compound, space group, case, functional, remark, result, experiment
rhombohedral AlInO3(11-20) slab, "R3c, rhombohedral", 7.7 Å thin film, HISS, doubtful: it includes the strain energy of another functional's geometry, surface energy 1.53 J m⁻², -
B2 CuGd, -, -, PET-OMat-S (machine-learned potential), -, cell volume per atom 21.5 Å^3/atom, volume 21.47 Å³/atom (diffraction)